According to PET-OMat-S (machine-learned potential), HfWSi (Ima2, orthorhombic) has a formation energy from the elements of -0.4 eV atom⁻¹.

According to PET-OMat-S (machine-learned potential), TaTi4VC3 (P3m1) has a formation energy from the elements of -0.6 eV atom⁻¹.

According to GGA-PBEsol, CsVS2 (C2/c) (-2% uniaxial strain along [010]) has a calculated Eg of 0.0 eV.

According to HSE, Mg2Hg2SSe3 (P3m1) has a V/N of 27 Å³ per atom.

According to HSE, SnSi6C (Pm) has a V/N of 18 Å³ per atom.

According to PET-OMat-S (machine-learned potential), Cu8Al (I4/mmm, tetragonal) has a V/N of 12 Å³ per atom.

According to HISS, InGa4As2Sb3 (Imm2) has a calculated lowest direct bandgap of 0.843 eV and a directionally averaged hole effective mass (harmonic mean) of 0.116 m₀.

At the r²SCAN level, Ag2SnGeBr6 (R3, rhombohedral) (-1.5% uniaxial strain along [0001]) shows a V/N of 32 Å³ per atom.

According to AM05, AlInGa4PAs5 (Pmm2, orthorhombic) has a conduction-band effective mass of 0.05 m₀.

As measured, BeTe (F-43m) has a bulk modulus of 66.8 GPa (zinc blende (B3), powder, 300 K). At the AFQMC level, BeTe (F-43m) shows a compression modulus of 62 GPa.

At the HSEsol level, MgCdO2 (R-3m, rhombohedral) shows a calculated lowest direct bandgap of 3.317 eV.

According to HSE03, CaMgPH (R-3m, rhombohedral) (+1% biaxial strain in the (11-20) plane) has a V/N of 19 Å³ per atom.

According to GGA-PBEsol, Sr2ZrTiO6 (C2/m) (-1.6% biaxial strain in the (001) plane) has a calculated Eg of 2.7 eV.

At the GGA-PBEsol level, GeAlGaO4 (Cc) shows a static εr of 9.

At the LDA level, GaAsSiS (P3m1) shows a directionally averaged hole effective mass (harmonic mean) of 0.271 m₀.

According to PET-OMat-S (machine-learned potential), VMnAl2 (F-43m, cubic) (-3% uniaxial strain along [110]) (remark: without LO-TO splitting) has a highest optical phonon frequency at Γ of 407 cm-1.